DFT results

BaMnZnF6 in P312, neutral F vacancy, 27-atom cell; GW (G₀W₀@r2SCAN); calculated max. energy gap near E$_F$ 3.340 eV; calculated energy of the lowest unoccupied state relative to the highest occupied state 3.340 eV
delafossite CuAlO2 in R-3m, P substituting for Al, 1 in 16; DD-r2SCANH; calculated max. energy gap near E$_F$ 3.201 eV; calculated energy of the lowest unoccupied state relative to the highest occupied state 3.201 eV
HfTiO$_4$ in P2$_1$; HSE; calculated max. energy gap near E$_F$ 4.248 eV; calculated energy of the lowest unoccupied state relative to the highest occupied state 4.248 eV; vs experiment: HfTiO4 (orthorhombic, Pbcn): optical gap = 3.42 eV (film, as deposited, indirect allowed transition, XPS Hf:Ti 0.48:0.52, optical absorption)
In2Ga2P3As in P1, neutral In-on-Ga antisite (site 4 of 4), 32-atom cell; GW (G₀W₀@r2SCAN); calculated max. energy gap near E$_F$ 1.232 eV; calculated energy of the lowest unoccupied state relative to the highest occupied state 1.232 eV
rock-salt ScN in Fm-3m, Y substituting for Sc, 1 in 27; HSE; calculated max. energy gap near E$_F$ 0.912 eV; calculated energy of the lowest unoccupied state relative to the highest occupied state 0.912 eV; vs experiment: undoped ScN (Fm-3m): band gap = 0.9 eV
Zn$_3$V$_2$O$_8$ in Cmce; DD-PBE0; calculated max. energy gap near E$_F$ 4.752 eV; calculated energy of the lowest unoccupied state relative to the highest occupied state 4.752 eV; vs experiment: band gap = 2.96 eV (powder, UV-vis absorption edge with integrating sphere)
BrCl in Cmcm; r2SCANh; calculated max. energy gap near E$_F$ 2.743 eV; calculated energy of the lowest unoccupied state relative to the highest occupied state 2.743 eV
Cs3KS2 in P-4m2, Rb substituting for Cs (site 2 of 3), 1 in 12; TPSSh; calculated max. energy gap near E$_F$ 2.924 eV; calculated energy of the lowest unoccupied state relative to the highest occupied state 2.924 eV